First-principles data

When Bi2Sb3Sr8 (space group Cmmm, No. 65) is calculated with r2SCAN+rVV10, the net magnetic moment is 0.04 μB per atom.
When TiIrPtGa (space group I-4m2) is calculated with r2SCAN, the field gradient Vzz (Ti) is -1.60 ×10²¹ V/m², the field gradient's asymmetry (Ti) is 0.00, the quadrupole coupling size (Ti) is 9.56 MHz, the highest NQR line (Ti) is 2.05 MHz, the field gradient Vzz (Ga) is 1.96 ×10²¹ V/m² and the field gradient's asymmetry (Ga) is 0.00.
When Ga2In5Mg5 (space group C2/m, No. 12) is calculated with r2SCAN, the states at the Fermi level per eV per atom of its element (In 5s) is 0.12, the states at the Fermi level per eV per atom of its element (In 5p) is 0.40, the states at the Fermi level per eV per atom of its element (Ga 4s) is 0.13 and the states at the Fermi level per eV per atom of its element (Ga 4p) is 0.36.
When Ca3LaPt8 (space group P3m1, No. 156) is calculated with r2SCAN, the volume is 19.1 Å³ per atom.
When LiMgAsO4 (space group Cmcm) is calculated with HSE06, the calculated band gap is 5.45 eV.
When KO6SbU (space group Ima2, No. 46) is calculated with r2SCAN, the electrons per atom (filled shells, Sb 5s) is 0.7, the band centre from the valence band top (filled shells, Sb 5s) is -7.88 eV, the electrons per atom (filled shells, Sb 5p) is 1.0, the band centre from the valence band top (filled shells, Sb 5p) is -4.52 eV, the electrons per atom (filled shells, O 2p) is 4.8 and the band centre from the valence band top (filled shells, O 2p) is -2.14 eV.
We ran r2SCAN on C3Nb4Ti2Zn3 (space group C2/c, No. 15) and found that its mean Bader basin volume (Ti) is 9.7 Å³, its mean Bader basin volume (Nb) is 14.3 Å³, its mean Bader basin volume (Zn) is 19.5 Å³ and its mean Bader basin volume (C) is 11.7 Å³.
We ran r2SCAN on CeN5PPu2 (space group I4/mcm, No. 140) and found that its electrons per atom (filled shells, Ce 5d) is 1.3, its band centre from the Fermi level (filled shells, Ce 5d) is -3.90 eV, its electrons per atom (filled shells, Ce 4f) is 1.2, its band centre from the Fermi level (filled shells, Ce 4f) is -0.52 eV, its electrons per atom (filled shells, Pu 6d) is 1.5 and its band centre from the Fermi level (filled shells, Pu 6d) is -4.24 eV.
Experiment gives C10H8O2 (P-1) a volume of 9.27 Å³/atom (295 K, diffraction). When C10H8O2 (space group P-1, No. 2) is calculated with r2SCAN+rVV10, the volume is 8.6 Å³ per atom.
When AgAlBa2Zn6 (space group C2/m, No. 12) is calculated with r2SCAN, the field gradient Vzz (Ba) is -5.31 ×10²¹ V/m², the field gradient's asymmetry (Ba) is 0.02, the quadrupole coupling size (Ba) is 30.3 MHz, the highest NQR line (Ba) is 15.1 MHz, the field gradient Vzz (Ag) is -4.47 ×10²¹ V/m² and the field gradient's asymmetry (Ag) is 0.97.
We ran r2SCAN on MnSbSn (space group Fmmm, No. 69) and found that its interband ε2 (3 eV) is 19 and its interband ε2 (5 eV) is 7.4.
We ran r2SCAN on As2Ni2Sc (space group P4/nmm, No. 129) and found that its electrons per atom (filled shells, As 4p) is 3.8 and its band centre from the Fermi level (filled shells, As 4p) is -4.80 eV.
We ran r2SCAN on AlNi3Si2 (space group P-3m1, No. 164) and found that its electrons per atom (filled shells, Ni 3d) is 8.9, its band centre from the Fermi level (filled shells, Ni 3d) is -3.04 eV, its electrons per atom (filled shells, Al 3p) is 2.4, its band centre from the Fermi level (filled shells, Al 3p) is -5.93 eV, its electrons per atom (filled shells, Si 3p) is 3.0 and its band centre from the Fermi level (filled shells, Si 3p) is -5.67 eV.
We ran r2SCAN on Ir5Nb2Ru (space group Pbam, No. 55) and found that its absorption of a small sphere in water (400 to 700 nm) is 5.7 μm²/μm³ and its absorption of a small sphere in water (700 to 1350 nm) is 3.4 μm²/μm³.
When 119Sn Mössbauer spectroscopy of Al2Ca2O9Sn2 (space group Pbcn, No. 60) is calculated with r2SCAN, the isomer shift against CaSnO3 or SnO2 (Sn) is 0.14 mm/s, the quadrupole splitting (Sn) is -0.77 mm/s, the field gradient Vzz (Sn) is 8.31 ×10²¹ V/m² and the field gradient's asymmetry (Sn) is 0.87.
When alpha-BN6P3 is calculated with r2SCAN shifted to the HSE06 gap, the onset of direct absorption at 1 per μm is 6.07 eV, the calculated onset above band gap is 0.09 eV, the onset of direct absorption at 10 per μm is 6.59 eV, the direct absorption at 589 nm is 0.00 per μm and the efficiency of an ideal solar cell 0.5 μm thick by direct absorption is 0.0 %.
We ran r2SCAN on Ag2F8P (space group P-3m1, No. 164) and found that its states at the Fermi level per eV per atom of its element (Ag 4d) is 0.29, its states at the Fermi level per eV per atom of its element (P 3p) is 0.001 and its states at the Fermi level per eV per atom of its element (F 2p) is 0.029.
We ran r2SCAN+rVV10 on AlCl2CuI2 (space group C2, No. 5) and found that its mean Bader basin volume (Cu) is 15.9 Å³, its mean Bader basin volume (Al) is 5.6 Å³, its mean Bader basin volume (I) is 47.8 Å³ and its mean Bader basin volume (Cl) is 32.6 Å³.
We ran r2SCAN+U on F6FeFr2Rb (space group Fm-3m, No. 225) and found that its electron density of states mass is 22 m_e, its effective density of conduction states at 300 K is 2.7e+21 per cm³, its distance to the next conduction band of its spin is 0.00 eV, its distance to the conduction bottom of the other spin is 2.11 eV, its hole mass is 3.9 m_e and its hole density of states mass is 13 m_e.
When SrSeF6 (space group Fm-3m) is calculated with r2SCAN, the mean electron effective mass is 2.10 electron masses.
When PSn3Zr5 (space group P6_3/mcm, No. 193) is calculated with r2SCAN (remark: metallic, and in good metals electrons carry most of the heat), the bulk over shear modulus is 1.54, the longitudinal sound speed is 5.46 km/s, the transverse sound speed is 3.22 km/s, the mean sound speed is 3.57 km/s, the Debye temperature is 384 K and the minimum lattice thermal conductivity is 0.86 W/(m K).
When BeCo (space group Pm-3m, No. 221) is calculated with r2SCAN, the electrons per atom (filled shells, Co 3d) is 7.9 and the band centre from the Fermi level (filled shells, Co 3d) is -1.74 eV.
When ErF4Tl (space group Cmcm, No. 63) is calculated with r2SCAN, the mean electron effective mass is 0.62 electron masses.
When AuCu2Sc4Zn (space group R-3m, No. 166) is calculated with r2SCAN, the states at the Fermi level per eV per atom of its element (Sc 3d) is 0.89, the states at the Fermi level per eV per atom of its element (Cu 3d) is 0.12, the states at the Fermi level per eV per atom of its element (Au 5d) is 0.082 and the states at the Fermi level per eV per atom of its element (Zn 3d) is 0.017.
We ran r2SCAN shifted to the HSE06 gap on Br2ClMgNa (space group Cmcm, No. 63) and found that its onset of direct absorption at 1 per μm is 5.37 eV, its calculated onset above band gap is 0.25 eV, its onset of direct absorption at 10 per μm is 6.29 eV, its direct absorption at 589 nm is 0.00 per μm and its efficiency of an ideal solar cell 0.5 μm thick by direct absorption is 0.0 %.
When C18H17ClFNOS (space group P21) is calculated with r2SCAN+rVV10, the nearest neighbours (C–Cl) is 1.73 Å and the nearest neighbours (C–S) is 1.80 Å.
We ran r2SCAN+rVV10 on BaCuLa2S4 (space group Cmcm, No. 63) and found that its unscreened plasma energy of free electrons is 2.11 eV, its least unscreened plasma energy over polarisations is 1.11 eV, its lowest plasmon is 1.26 eV, its width of clear window above plasmon is 0.65 eV, its sunlight absorbed by an opaque piece is 74 % and its daylight through a 10 nm film is 83 %.
When AgCu2PS4 (space group I-42m) is calculated with r2SCAN, the electron density of states mass is 0.26 m_e, the effective density of conduction states at 300 K is 3.2e+18 per cm³, the distance to the next conduction band is 0.34 eV, the hole mass is 1.0 m_e, the hole density of states mass is 2.2 m_e and the effective density of valence states at 300 K is 8.2e+19 per cm³.
When RbTcF8 (space group P4/nmm) is calculated with r2SCAN, the mean electron effective mass is 11.00 electron masses.
We ran r2SCAN on Au3Sb (space group Cmcm, No. 63) and found that its formation energy is 0.09 eV per atom.
We ran r2SCAN+rVV10 shifted to the HSE06 gap on CuInSe4Y2 (space group Cmcm, No. 63) and found that its calculated onset above band gap is 0.51 eV, its onset of direct absorption at 10 per μm is 2.87 eV, its direct absorption at 589 nm is 2.2 per μm and its efficiency of an ideal solar cell 0.5 μm thick by direct absorption is 17.3 %.
When CeO6Ra2Ru (space group Fm-3m, No. 225) is calculated with r2SCAN, the field gradient Vzz (O) is 5.09 ×10²¹ V/m², the field gradient's asymmetry (O) is 0.21, the quadrupole coupling size (O) is 3.15 MHz and the highest NQR line (O) is 0.937 MHz.